CaPbF6 (Fm-3m): theory against experiment

Lattice constant a: calculated: r2SCAN 8.622 Å | lab: 8.476 Å (diffraction)